First-principles data

[PW91] β-Ga2O3 (space group C2/m), (100) surface, 17.9 Å film: CBM depth below vacuum = 4.9 eV; vs expt.: electron affinity 4 eV (single crystal, (100) face, photoemission spectroscopy)
[LDA] GaIn₂P₂As (112̄0) (space group P3m1), 6.2 Å thick layer: CBM depth below vacuum = 4.8 eV
[PBE+D3] rutile-type silicon dioxide (110), 9.0 Å thick layer: CBM depth below vacuum = 4.3 eV; vs expt.: SiO2 (phase not stated): electron affinity 0.9 eV
[PBE] antifluorite Li2Se (space group Fm-3m), (110) surface, 4.3 Å film: CBM depth below vacuum = 2.0 eV
[r2SCAN+D3(BJ)] alpha-stannous oxide, 2D slab, 3L: CBM depth below vacuum = 3.7 eV; vs expt.: SnO (P4/nmm): electron affinity 3.8 eV (printed film about 4 nm thick, UPS)
[LDA] Al₂CTe (112̄0) (space group R3m), 5.4 Å thick layer: CBM depth below vacuum = 4.3 eV
[PBE] TiSiC₂ (112̄0) (space group P3m1), 4.9 Å thick layer: CBM depth below vacuum = 3.6 eV
[LDA] TiGeO4 (space group Cmmm), (010) surface, 12.9 Å film: CBM depth below vacuum = 6.7 eV
[PBEsol] Al₂Si₂O₇ (001) (space group C2/c), 8.8 Å thick layer: CBM depth below vacuum = 2.2 eV
[PBE] Zn₂PI, 2D slab (remark: doubtful): CBM depth below vacuum = 3.3 eV
[PBE] Zn₂CdMgO₄ (112̄0) (space group P3m1), 5.0 Å thick layer: CBM depth below vacuum = 4.2 eV
[r2SCAN] ordered In₀.₅Al₀.₅N (112̄0) (space group R3m), 5.0 Å thick layer: CBM depth below vacuum = 4.2 eV
[HSE06@PBE] HfSiO4 (space group I41/amd), (110) surface, 9.4 Å film: CBM depth below vacuum = 3.0 eV
[PBEsol] germanium arsenide, 2D slab: CBM depth below vacuum = 3.8 eV
[HSE06] strontium cerate (112̄0) (space group P3m1), 5.8 Å thick layer: CBM depth below vacuum = 1.5 eV
[HSE06@PBE] ZrO2, (100) film, about 10 Å thick: CBM depth below vacuum = 3.1 eV
[PBEsol] cubic sodium thioantimonate (001), 10.7 Å thick layer: CBM depth below vacuum = 4.2 eV
[HSE06@PBE] δ-gallium(II) selenide, 2D slab, 2L: CBM depth below vacuum = 3.6 eV; vs expt.: GaSe (phase not stated): electron affinity 3.35 eV
[r2SCAN] SnSb2Te4 (space group R-3m), sheet, 1 layer: CBM depth below vacuum = 4.2 eV
[PBE0@PBE] Sn3GeSSe7 (space group Pm), sheet, 1 layer (remark: doubtful): CBM depth below vacuum = 4.9 eV
[PBEsol] MgGeO3 (space group C2/m), (100) surface, 12.4 Å film: CBM depth below vacuum = 5.0 eV
[PBE+D3(BJ)] germanium-I (111), 9.8 Å layer with hydrogen surface passivation: CBM depth below vacuum = 4.0 eV
[r2SCAN+D3(BJ)] Sn₃ZnO₄ (space group I4mm), 2D slab, 2L (remark: doubtful): CBM depth below vacuum = 3.7 eV
[LDA] orthorhombic magnesium silicon nitride (010) (space group Pna2₁), 13.0 Å thick layer: CBM depth below vacuum = 2.6 eV
[HSEsol] ordered SnS₁.₅Se₀.₅ (space group Pm), 2D slab, 3L (remark: doubtful): CBM depth below vacuum = 5.1 eV
[PBE0@PBE] MoSeTe (space group P3̄m1), 2D slab, 2L: CBM depth below vacuum = 3.0 eV
[PBE] cubic barium yttrium tantalate (110), 6.0 Å thick layer: CBM depth below vacuum = 2.8 eV
[r2SCAN] WSSe (space group R3m), sheet, 3 layers (remark: doubtful): CBM depth below vacuum = 5.5 eV
[HSE06@PBE] Ga₄Te₂SeS (space group Cm), 2D slab, 3L (remark: doubtful): CBM depth below vacuum = 4.0 eV
[LDA] 3C-silicon carbide (110), 9.3 Å layer with hydrogen surface passivation: CBM depth below vacuum = 3.3 eV
[LAK] tantalum(V) oxide (010) (space group Pmmn), 19.5 Å thick layer: CBM depth below vacuum = 4.4 eV; vs expt.: Ta2O5 (phase not stated): electron affinity 3.3 eV
[AM05] rock-salt KCl (space group Fm-3m), (001) surface, 18.7 Å film (remark: doubtful): CBM depth below vacuum = 2.3 eV; vs expt.: KCl (Fm-3m): electron affinity 0.4 eV